Computed values

Calculations on In$_3$O$_2$ (R$\bar{3}$m) (spin-orbit: if heavy) with isotropic Eliashberg theory in r2SCAN yield a superconducting T$_c$ within the isotropic approximation to Eliashberg theory of 1.5 K.

Calculations on Mo$_4$TaTiSc$_4$C$_{10}$ (R$\bar{3}$m) with isotropic Eliashberg theory in r2SCAN yield a superconducting T$_c$ within the isotropic approximation to Eliashberg theory of 31.0 K.

Experimentally, AlLa3 (Pm-3m) has a superconducting temperature of 6.06 K (roughly, by heat capacity, on a single crystal). With isotropic Eliashberg theory in r2SCAN, we obtain for AlLa$_3$ (Pm$\bar{3}$m) a superconducting T$_c$ within the isotropic approximation to Eliashberg theory of 16.0 K.

Experiment gives TaNb2Sn (Pm-3n) a superconducting temperature of 16.4 K. With Eliashberg theory (on r2SCAN's linear response, with PBEsol's spin-orbit correction), we obtain for TaNb2Sn (Ama2) (spin-orbit: if heavy) a superconducting T$_c$ within the isotropic approximation to Eliashberg theory of 16.4 K, an anisotropic Migdal–Eliashberg critical temperature T$_c$ (r²SCAN, SOC-corrected where applicable) of 17.4 K, a λ$_{ep}$ of 1.55, an α²F-weighted log-average phonon energy from r2SCAN, including any correction for SOC of 12.0 meV, a Sommerfeld coefficient γ (r2SCAN, SOC-corrected where applicable) of 28.22 mJ/(mol K²) and a r2SCAN London penetration depth λ$_L$ in the clean limit, including any SOC correction of 97 nm.

With isotropic Eliashberg theory in r2SCAN, we obtain for CuSc$_2$Si$_3$ (P$\bar{6}$m2) (spin-orbit: if heavy) a superconducting T$_c$ within the isotropic approximation to Eliashberg theory of 0.4 K.

With Eliashberg theory (on r2SCAN's linear response, with PBEsol's spin-orbit correction), we obtain for YTe$_2$ (Immm) (spin-orbit: if heavy) a superconducting T$_c$ within the isotropic approximation to Eliashberg theory of 0.1 K, an anisotropic Migdal–Eliashberg critical temperature T$_c$ (r²SCAN, SOC-corrected where applicable) of 1.0 K, a λ$_{ep}$ of 0.39, an α²F-weighted log-average phonon energy from r2SCAN, including any correction for SOC of 9.8 meV, a Sommerfeld coefficient γ (r2SCAN, SOC-corrected where applicable) of 2.79 mJ/(mol K²) and a r2SCAN London penetration depth λ$_L$ in the clean limit, including any SOC correction of 66 nm.

With isotropic Eliashberg theory in r2SCAN, we obtain for Mg$_3$B$_2$ (R$\bar{3}$m) (spin-orbit: if heavy) a superconducting T$_c$ within the isotropic approximation to Eliashberg theory of 0.0 K.

With isotropic Eliashberg theory in r2SCAN, we obtain for Zr$_2$YN$_3$ (I4/mmm) (spin-orbit: if heavy) a superconducting T$_c$ within the isotropic approximation to Eliashberg theory of 11.6 K.